Computed values

According to PBEsol, orthorhombic FeSbO4 in Cmmm (uniaxial [010] strain of -1.2%) has an atomic volume of 11 Å³ per atom. According to CHGNet 0.3.0 (machine-learned potential), tetragonal TaTiN2 in P4/mmm (biaxially strained by +0.8% in the (001) plane) (remark: without LO-TO splitting) has a highest phonon wavenumber at q = 0 (without LO–TO splitting) of 306 cm^-1. According to PBE+U, monoclinic Cs2Co2As2O7 in Cm has a formation energy per atom of -1.7 eV/atom. According to PBEsol, cubic VMn in Pm-3m (biaxially strained by -3% in the (001) plane) has a lowest ω_opt(Γ) (< 0 if imaginary) of 277.8 cm^-1. At the PBE level, hexagonal close-packed Mo shows an atomic volume of 16 Å³ per atom. Measurements on Mo (Im-3m) find a volume of 15.59 Å³/atom (diffraction). According to r2SCAN, monoclinic Ga2Al3N2As3 in Cm has a calculated band-gap energy of 0.0 eV. At the r2SCAN level, trigonal Ga2O3 in P-3m1 shows a mass density of 5.859 g/cc, a mean nearest-neighbor separation of 1.946 Å, a lattice constant a of 3.003 Å, a c-axis length of 6.802 Å and a mean distance between the gallium site and the 7 closest atoms of 2.187 Å. Experiment gives Ga2O3 (α, R-3c) a density of 6.44 g/cm³ (X-ray density). According to r2SCAN+D3(BJ)-ATM, delta-GaSe in P63mc (biaxially strained by +2.4% in the (0001) plane) has a strain energy per atom of 10.44 meV per atom and a mean in-plane stress σ_∥ (positive = tensile) of 2.703 GPa. According to PET-MAD-S 1.6 (machine-learned potential), orthorhombic InGa2N2As in Imm2 has a lowest ω_opt(Γ) (< 0 if imaginary) of 72.89 cm^-1. At the PBE level, orthorhombic Zr3Cr2Ga6 in Pmmn shows a max. atomic spin moment m_s of 0.000 μB. According to PET-MAD-S 1.6 (machine-learned potential), InGaAlN3 in Cm has a formation energy per atom of -0.8 eV/atom. At the LAK level, orthorhombic Li2HOI in Pnma ([100], [010] shear strain component = +5.4%) shows a calculated direct band gap of 4.821 eV. At the optB88-vdW level, monoclinic GeC3O8 in C2 shows an average electron effective mass of 0.89 mₑ. According to PBEsol, rhombohedral BaTiO3 (uniaxial [0001] strain of +0.8%) has a lattice constant a of 5.653 Å, a c-axis length of 7.011 Å, a mass density of 5.987 g/cc, a mean nearest-neighbor separation of 2.059 Å, a shortest O nearest-neighbour distance of 1.879 Å and a longest O–neighbour distance in the first coordination sphere of 1.879 Å. Experiment gives unstrained BaTiO3 (P4mm) a density of 6.04 g/cm³. Experiment gives unstrained BaTiO3 (R3m) a = 5.655, c = 6.955 Å (diffraction). At the HSE06@PBE level, cubic CdF2 (biaxially strained by +0.8% in the (111) plane) shows a calculated direct band gap of 5.436 eV. In the lab, unstrained CdF2 (Fm-3m) shows a smallest direct gap of 8.7 eV. According to SevenNet-l3i5 (machine-learned potential), monoclinic Sn4S2SeTe in Pm (remark: doubtful: it includes the strain energy of another functional's geometry) has a formation energy per atom of -0.4 eV/atom. At the PBE level, orthorhombic Mn2Co2N in Cmmm (under uniaxial strain of +1.5% in the [100] direction, other dimensions fixed) (remark: doubtful) shows a near-E_F spin polarization of 21.31 %. At the WC level, an ultrathin sheet of B2PN (in-plane ε_xx = ε_yy = +1.5%) (remark: without LO-TO splitting) shows a highest phonon wavenumber at q = 0 (without LO–TO splitting) of 1182 cm^-1. According to PBEsol, GeSnO4 in Cmmm (on the lattice of HfSnO4) has a mean nearest-neighbor separation of 2.033 Å and a mean distance between the germanium site and the 6 closest atoms of 2.015 Å. According to MACE-MPA-0 (machine-learned potential), SrInSn in Pnma has an atomic volume of 31 Å³ per atom. At the LDA level, tetragonal VTaO4 in I41md (biaxially strained by +1% in the (001) plane) shows a near-Fermi-level density of states (DOS, window half-width ≈ 0.4 eV) of 0.380 states/eV per atom, a near-E_F spin polarization of 83.56 % and a max. atomic spin moment m_s of 1.696 μB. According to PBE, orthorhombic Mg6VMn6 in C222 has a lattice constant a of 5.067 Å, a lattice constant b of 8.961 Å and a c-axis length of 9.677 Å. At the PBE level, Zr2VN3 in C2/m shows a total magnetic moment per atom of 0.0 μB/atom. According to PBE, trigonal YGaN2 in P3m1 has a c33 of 173.7 GPa, a c44 of 31.21 GPa, a Poisson's ratio (Voigt–Reuss–Hill average) of 0.357, a longitudinal sound velocity v_l (polycrystalline) of 5.740 km/s, an aggregate shear-wave velocity V_S of 2.710 km/s and a θ_D^el of 367.0 K.